DFT results

| Crystal | Space group | Case | expt. | Method | Remark | Calculated minimum direct band gap [eV] |
|---|---|---|---|---|---|---|
| Na₃AsSe₄ | P-42₁c | - | - | HSE06@PBE | - | 1.364 |
| Sc₂Cl₃Br₃ | R3 | - | - | r2SCAN+D3(BJ) | - | 3.670 |
| KCaZrNbO₆ | F-43m | - | - | GGA-PBEsol | - | 2.346 |
| Al6P2As3Sb | Cm | - | - | HSE | - | 1.817 |
| Cs2S3 | Cmc21 | +3.6% shear strain between [010] and [001] | - | PW91 | - | 1.376 |
| CaCdAsI | Pmm2 | at 1 GPa | - | HSE06@PBE | - | 2.017 |
| InAlP₂ | P-4m2 | under biaxial strain of -1.5% in the (001) plane | Al0.5In0.5P (alloy, F-43m): smallest direct gap 2.61 eV (film, 6e+17 carriers per cm³, p-type cladding layer in laser structure, photoreflectance) | GW (G0W0 from PBE) | - | 2.465 |
| tetragonal BaTiO3 | P4mm | - | smallest direct gap 3.05 eV (298 K, optical absorption) | HSE | - | 3.841 |
| W4Se7Te | P3m1 | -4.5% biaxial strain in the (0001) plane | - | PBE0@PBE | - | 2.049 |
| KSbO₃ | R-3 | - | - | GGA-PBEsol | - | 3.014 |
| Mn₂SSe | P-6m2 | uniaxially strained by -1% along [1-100] | - | LAK | - | 0.896 |
| Na₂PNO₆ | Pm | - | - | vdW-DF-cx | - | 3.144 |
| Cd3HgS4 | P-43m | on the lattice of Cd3HgSe4 | - | HSE06@PBE | - | 1.297 |
| Ba₂ZrTiO₆ | P4/mmm | - | - | PBE0 | - | 4.173 |
| Li2CO3 | C2/m | - | Li2CO3 (C2/c): optical gap 7.5 eV (roughly, between 7.1 and 7.6 eV by the onset's assumed shape, at 295 K, by reflection electron energy loss spectroscopy) | HSE | - | 6.726 |
| Re₃S₄Cl | P-1 | under biaxial strain of +1.5% in the (001) plane | - | PBE0@PBE | - | 2.686 |
| rock salt BaS | Fm-3m | uniaxially strained by -1% along [001] | unstrained BaS (NaCl type, Fm-3m): smallest direct gap 3.94 eV (single crystal, 2 K, direct gap at X point) | GW (G0W0 from PBE) | - | 3.479 |
| Pb2P2O7 | P21/c | +4.5% biaxial strain in the (001) plane, other dimensions held | - | HSE06@PBE | - | 5.314 |
| ilmenite-type NaNbO₃ | R-3 | uniaxially strained by -1% along [11-20] | unstrained NaNbO3 (Pbcm): smallest direct gap 4.45 eV (295 K, spectroscopic ellipsometry) | HSE06@PBE | - | 6.021 |
| MgSnN2 | R3m | - | MgSnN2 (alloy, Fm-3m): band gap 2.3 eV | HSEsol | - | 0.643 |
| Al₂PSb | P-4m2 | +2.4% strain along [100], no Poisson relaxation | - | rev-vdW-DF2 | - | 0.523 |
| orthorhombic GeSe | - | - | smallest direct gap 1.15 eV (single crystal, room-temperature absorption) | rVV10 | - | 0.938 |
| SiGe | Pmma | - | - | LDA | doubtful: the gap is so narrow that the bands may be crossed or inverted | 0.504 |
| CdHgSe₂ | P3m1 | - | - | HSE | - | 0.599 |
| Cd₅HgS₃Se₃ | Cm | under biaxial strain of +2% in the (001) plane | - | HSE06@PBE | - | 1.310 |
| CsSrBr₃ | P1 | under 1 GPa pressure | - | PBE+D3(BJ) | - | 4.507 |
| Zn₂SSe | P3m1 | uniaxially strained by +3% along [11-20] | - | AM05 | - | 1.436 |
| Ba₄ZrSnO₈ | C2/m | - | - | GGA-PBEsol | - | 3.646 |
| Co₃O₄ | Fd-3m | under 4.5 GPa pressure | - | HSE | doubtful: the step to a band edge, which was taken from another method's bands, may not hold here | 3.032 |
| AlIn₂Ga₃N₆ | Cm | uniaxially strained by +1% along [100] | - | WC | - | 0.925 |
| Mg4NAsCl2 | I-4m2 | on the lattice of Mg4NPCl2 | - | r2SCAN+D3(BJ) | - | 2.230 |
| rock-salt NaBr | Fm-3m | at 8 GPa | NaBr (Fm-3m) at ambient pressure: band gap 7.1 eV | HSE | - | 6.137 |